DFT results

formula, space group, case, measured, theory, V/N [Å^3/atom]
Sr4Pd3Au5Sn2Ge6, Fmm2, -, -, DFT-r2SCAN, 21.7
alpha-zinc phosphide, -, P = 5 GPa, Zn3P2 (P42/nmc) at ambient pressure: volume 18.59 Å³/atom (diffraction), DFT-r2SCAN, 17.2
rhombohedral RbLi2BiCl6, #148, -, -, DFT-r2SCAN, 30.0
Ga2PAs, P4/mmm, -, -, DFT-r2SCAN, 17.8
Ag2Se3, Fdd2, -, -, MACE-MPA-0 (machine-learned potential), 26.3
tetragonal Mo3Ga2, #127, -, -, LAK, 15.8
Y2S2Se, Immm, -, -, DFT-HSE06, 27.5
BaCaCdSb2, Cmc21, +3% uniaxial strain along [100], -, DFT-PBEsol, 32.3